Q: What does HSE06 give for YSF (space group Pnma) (-1% biaxial strain in the (001) plane)?
A: The computed band gap Eg is 4.13 eV.

Task: estimate the HSE06 result for Li4AgAu3Se4 (space group No. 12) (remark: doubtful: it relaxed to a cell whose proportions differ from the given one's by over 8%).
Answer: computed band gap Eg 2.34 eV

Task: estimate the HSE06 result for CsIrTe2 (space group No. 164).
Answer: computed band gap Eg 1.66 eV

Task: estimate the DD-PBE0 result for B6AsN5 (space group P31m).
Answer: computed band gap Eg 4.92 eV

Task: estimate the LDA result for ZnSc2InN (space group No. 123).
Answer: computed band gap Eg 0.00 eV

Task: estimate the HSE06 result for Nb3V2Cr (space group No. 65) (+3.6% biaxial strain in (001), no Poisson relaxation).
Answer: computed band gap Eg 0.00 eV

Task: estimate the vdW-DF2 result for PbGeSi (space group No. 2).
Answer: computed band gap Eg 0.00 eV

Task: estimate the HSE06 result for Sc6WO12 (space group No. 148).
Answer: computed band gap Eg 4.67 eV

Q: What does evGW0@r2SCAN give for PbHg3TeSe3 (space group No. 8) (lattice fixed to that of CdHg3TeSe3)?
A: The computed band gap Eg is 1.49 eV.

Q: What does revTPSS give for t-LaVO4?
A: The computed band gap Eg is 3.22 eV.
When LaVO4 (monoclinic monazite, P21/c) is measured, the band gap is 3.5 eV (powder).

Q: What does HSE06 give for In2Ga4PSb5 (space group No. 156) (lattice fixed to that of In2Ga4PAs5)?
A: The computed band gap Eg is 0.35 eV.

Q: What does LDA give for YNi3Au2 (space group P6/mmm) (on the lattice of YNi3Cu2)?
A: The computed band gap Eg is 0.00 eV.

Task: estimate the HISS result for AgCuZnPbTe4 (space group No. 82).
Answer: computed band gap Eg 0.00 eV

Task: estimate the HSE06 result for AgSnSb (space group No. 216) (+0.75% [001] uniaxial strain).
Answer: computed band gap Eg 0.00 eV

Task: estimate the HSE06 result for ScTiN (space group No. 187) (lattice fixed to that of ScZrN).
Answer: computed band gap Eg 0.00 eV

Task: estimate the LDA result for Cs2CoS2F (space group P-3m1) (+2.25% uniaxial strain along [0001]).
Answer: computed band gap Eg 0.80 eV

Q: What does HSEsol+SOC give for BaN6 (space group No. 11)?
A: The computed band gap Eg is 5.09 eV.

Task: estimate the mTASK result for CdAl4As4S (space group No. 160) (+1.5% biaxial strain in (0001), no Poisson relaxation).
Answer: computed band gap Eg 3.00 eV

Task: estimate the SOGGA result for Pd2NiAl3 (space group No. 123).
Answer: computed band gap Eg 0.00 eV

Task: estimate the HSE06 result for BaCuPF (space group P4/nmm) (on the lattice of BaMnPF).
Answer: computed band gap Eg 0.00 eV

Q: What does rVV10 give for WV2S5Te (space group No. 8) (lattice fixed to that of WMo2S5Te)?
A: The computed band gap Eg is 0.00 eV.

Q: What does BLYP give for YN2 (space group No. 15) (lattice fixed to that of LaN2)?
A: The computed band gap Eg is 0.00 eV.

Q: What does HSE06 give for alpha-GeTe (space group No. 160) (under biaxial strain of -1.6% in the (10-10) plane)?
A: The computed band gap Eg is 0.59 eV.
In experiments on unstrained GeTe (R3m), the optical gap is 0.8 eV (crystalline, approximate absorption edge, probably Burstein-shifted above the true gap).

Task: estimate the HSE06 result for ScGe2 (space group Cmcm).
Answer: computed band gap Eg 0.00 eV
Experimentally, ScGe2 (Cmcm) has a band gap of 0 eV (a metal, no gap).